First-principles data

Calculations on NaTaWN4 (space group Pnma, orthorhombic) with r²SCAN yield a volume of 11.6 Å³ per atom.
With r2SCAN+rVV10, we obtain for Ta2VBi (space group Pm, monoclinic) a volume of 21.4 Å³ per atom.
Calculations on Cu2MnFeIn2O8 (space group P2_1/m, monoclinic) with r2SCAN+U yield a volume of 11.7 Å³ per atom.
Calculations on In3Al5As8 (space group Pm, monoclinic) with HSE yield a volume of 24.8 Å³ per atom.
Calculations on GaSnTaS5 (space group P3m1, trigonal) with r2SCAN+rVV10 yield a volume of 20.6 Å³ per atom.
Calculations on CaHfGe2 (space group P2_1/m, monoclinic) with r²SCAN yield a volume of 20.8 Å³ per atom.
With r2SCAN+U, we obtain for MnV4O5 (space group R-3m) a volume of 10.2 Å³ per atom.
Calculations on BaC2 (barium dicarbide) (space group Cmce, orthorhombic) with r²SCAN yield a volume of 23.1 Å³ per atom.
Calculations on NiSi3 (space group Cmce, orthorhombic) with r²SCAN yield a volume of 13.1 Å³ per atom.
With r²SCAN, we obtain for NaZnAs (space group P4/nmm, tetragonal) a volume of 20.2 Å³ per atom.
Calculations on YTiN2 (space group C2/m, monoclinic) with r²SCAN yield a volume of 12.0 Å³ per atom.
With r²SCAN, we obtain for BaFe2GeSe6 (space group P-1, triclinic) a volume of 27.5 Å³ per atom.
Calculations on MgSbTe (space group Cm, monoclinic) with r2SCAN+rVV10 yield a volume of 32.5 Å³ per atom.
With r²SCAN, we obtain for Ag2MgGeS4 (space group Pmn2_1, orthorhombic) a volume of 22.4 Å³ per atom.
Calculations on TiWN3 (space group C2/m, monoclinic) with r²SCAN yield a volume of 11.0 Å³ per atom.
With r2SCAN+rVV10, we obtain for TaNb2Te5 (space group C2/m, monoclinic) a volume of 26.6 Å³ per atom.
Calculations on TeO2 (space group Fm-3m) with r2SCAN+D4 yield a volume of 12.6 Å³ per atom. Experimentally, TeO2 (P41212) has a volume of 14.66 Å³/atom (diffraction).
Calculations on Ta5Si6 (space group P4/mbm, tetragonal) with r²SCAN yield a volume of 15.1 Å³ per atom.
With r2SCAN+rVV10, we obtain for GeTa2Te6 (space group C2/m, monoclinic) a volume of 29.9 Å³ per atom.
Calculations on Li6LaAs3 (space group P31m) with r²SCAN yield a volume of 18.1 Å³ per atom.
With r²SCAN, we obtain for B20 MnSi (space group P213) a volume of 11.8 Å³ per atom. In the lab, it shows a volume of 11.82 Å³/atom (diffraction).
With r²SCAN, we obtain for Cs7TlMg4CoMn3(CN)24 (space group R3m, rhombohedral) a volume of 17.8 Å³ per atom.
With r²SCAN, we obtain for VCo3Pd2 (space group P-62m, hexagonal) a volume of 12.8 Å³ per atom.
With r²SCAN, we obtain for Nb3N4 (space group C2/m, monoclinic) a volume of 11.5 Å³ per atom.
Calculations on Ca2TaTe4 (space group Immm, orthorhombic) with r²SCAN yield a volume of 30.9 Å³ per atom.
Calculations on Ba3Sb2O8 (space group R-3m, rhombohedral) with HSE yield a volume of 17.6 Å³ per atom.
With r2SCAN+rVV10, we obtain for FeNi2Bi (space group Pmna, orthorhombic) a volume of 17.3 Å³ per atom.
Calculations on Sc2ZrTaN5 (space group Cmcm, orthorhombic) with r²SCAN yield a volume of 11.5 Å³ per atom.
Calculations on CuCd2AlSe4 (space group I-42m, tetragonal) with r²SCAN yield a volume of 25.0 Å³ per atom.
Calculations on MnScAlO4 (space group R3m, rhombohedral) with r2SCAN+U yield a volume of 11.2 Å³ per atom.
Calculations on NaMg4 (space group Pbcm) with r²SCAN yield a volume of 25.6 Å³ per atom.
With r2SCAN+U+rVV10, we obtain for PdTiO2 (space group Pm, monoclinic) a volume of 12.0 Å³ per atom.